Simulation summary

AM05 gives aluminum antimonide (AlSb) (#216) a theoretical Eg of 1.29 eV. Experiment gives it a band gap of 1.58 eV (sphalerite, 300 K, indirect). DFT (LDA) gives SnSiO₄ (#4) a theoretical Eg of 2.36 eV. DFT-PBE predicts that monoclinic ZrO2 (P21/c) (+0.8% biaxial strain in the (100) plane) has a theoretical Eg of 3.63 eV. In the lab, unstrained ZrO2 (P21/c) shows a band gap of 5.3 eV. HSEsol predicts that Ba₂TiSnO₆ (#123) (remark: doubtful: the step to a band edge, which was taken from another method's bands, may not hold here) has a theoretical Eg of 4.04 eV. LAK gives SbAl₃N₄ (#215) a theoretical Eg of 0.00 eV. PBE0@PBE gives WMoS3Te (P3m1) (+3% biaxial strain in the (0001) plane) a theoretical Eg of 1.14 eV. HSE06@PBE gives AsNbO₄ (#31) (-1.2% strain applied along the [001] axis) a theoretical Eg of 4.07 eV. rVV10 gives Hg₃Sb₂P₄ (#215) a theoretical Eg of 0.00 eV. HSEsol predicts that indium antimonide (InSb) (#205) has a theoretical Eg of 0.00 eV. Experiment gives InSb (zincblende, F-43m) a band gap of 0.17 eV (300 K). DFT-PBE predicts that YLuRu₆C₄ (#191) (+2.25% (0001) biaxial strain) has a theoretical Eg of 0.00 eV. HSE06@PBE gives Al8C4S3O (R3m) (+1.5% biaxial strain in the (0001) plane, other dimensions held) a theoretical Eg of 1.29 eV. HSE06@PBE predicts that MgZn₂O₃ (#156) (+3% (0001) biaxial strain, out-of-plane dimension fixed) has a theoretical Eg of 2.82 eV. Measurements on MgZn2O3 (alloy, P63mc) find a band gap of 3.99 eV (film, optical transmission).